PdPtAgGa (I4/mmm), -2% isotropic strain within the (001) plane / HSE06 / V/N: 15.2 Å^3/atom
In2AlSb3 (P3m1) / r2SCAN / V/N: 33.2 Å^3/atom
KRhSe2 (R3m), +3% isotropic strain within the (0001) plane / rev-vdW-DF2 / V/N: 24.2 Å^3/atom
orthorhombic tungstic oxide (Pbcn), -0.5% uniaxial strain parallel to [100] / PBEsol (remark: doubtful: the cells may differ in a second way, such as a distortion that only some of them made, so their differences needn't come from the stated change) / V/N: 13.8 Å^3/atom; vs experiment: unstrained WO3 (P21/c): volume = 13.22 Å³/atom (diffraction)
MgZr4InC2 (P-6m2) / AM05 / V/N: 18.3 Å^3/atom
BC8 silicon, +1.5% uniaxial strain parallel to [001] / MACE-MPA-0 (machine-learned potential) / V/N: 18.6 Å^3/atom; vs experiment: unstrained Si (Ia-3): volume = 18.26 Å³/atom (diffraction)
Ba2InO3Br (P4/nmm) / r2SCAN / V/N: 20.2 Å^3/atom
KAgO2 (C2/c), +1.5% biaxial strain in the (001) plane / PBEsol / V/N: 20.0 Å^3/atom
V6B3C (Amm2) / HSE12 / V/N: 9.3 Å^3/atom
Al3PAs2 (Imm2), at 2 GPa / LDA / V/N: 21.1 Å^3/atom
RbScTe2 (R-3m), -0.5% uniaxial strain parallel to [1-100] / r2SCAN / V/N: 34.2 Å^3/atom
BaAl2O4 (Ama2), +2% biaxial strain in the (001) plane / MACE-MPA-0 (machine-learned potential) / V/N: 15.8 Å^3/atom; vs experiment: unstrained BaAl2O4 (P6322): volume = 14.88 Å³/atom (diffraction)
Cd5Se3Te2 (R3m), +1.5% uniaxial strain parallel to [0001] / PBEsol / V/N: 30.6 Å^3/atom
mercuric telluride (HgTe) (Pmmn) / Stillinger-Weber (force field) / V/N: 38.8 Å^3/atom; vs experiment: HgTe (F-43m): volume = 34.01 Å³/atom (diffraction)
Ag2PbSe2Te (Cmc2_1) / PET-OMat-S (machine-learned potential) / V/N: 31.5 Å^3/atom
Cs2Au2ZnHgTe4 (C222) / PET-OMAD-S (machine-learned potential) / V/N: 34.9 Å^3/atom
β-PbO2 (P42/mnm) / r2SCAN / V/N: 14.1 Å^3/atom; vs experiment: volume = 13.88 Å³/atom (diffraction)
Fr2Ag3Au3S4 (P-1) / BEEF-vdW / V/N: 34.6 Å^3/atom
In4Al4NAs7 (R3m), pressurized to 2 GPa / HISS / V/N: 22.8 Å^3/atom
rock-salt barium monoxide (Fm-3m), pressurized to 2 GPa / PET-OMAD-S+D3(BJ) (machine-learned potential) / V/N: 19.8 Å^3/atom
Si3C (Pmn2_1) / Tersoff (force field) / V/N: 14.3 Å^3/atom
Ag2B2Te3Se (C2) / PET-OMat-S (machine-learned potential) / V/N: 23.3 Å^3/atom
LiC2O2 (C2/m), +1% isotropic strain within the (010) plane / PBEsol / V/N: 11.2 Å^3/atom
KRb3Pd2H4 (Amm2), -1.6% uniaxial strain parallel to [010] / PBEsol / V/N: 22.0 Å^3/atom
zirconium(IV) sulfide (ZrS2) (R-3m) / HSE06+D3(BJ) / V/N: 21.6 Å^3/atom
KNaCu2Br4 (I222) / vdW-DF3-opt2 / V/N: 28.0 Å^3/atom
AlNi (Cmmm) / HISS / V/N: 13.5 Å^3/atom; vs experiment: AlNi (Pm-3m): volume = 11.96 Å³/atom (diffraction)
silver(I) sulfide (Ag2S) (Cmcm) / PBEsol / V/N: 19.4 Å^3/atom; vs experiment: Ag2S (P21/c): volume = 18.93 Å³/atom (diffraction)
Nb2SnSe6 (P-3m1) / r2SCAN+rVV10+SOC / V/N: 23.5 Å^3/atom
TaPd (P4/nmm) / r2SCAN / V/N: 16.4 Å^3/atom
K2S2O5 (P2_1/m), -2.25% isotropic strain within the (001) plane / PBEsol / V/N: 17.5 Å^3/atom; vs experiment: unstrained K2S2O5 (P21/m): volume = 17.50 Å³/atom (diffraction)
SiAsS (P-1), +1.2% uniaxial strain along [100] / rVV10 / V/N: 23.8 Å^3/atom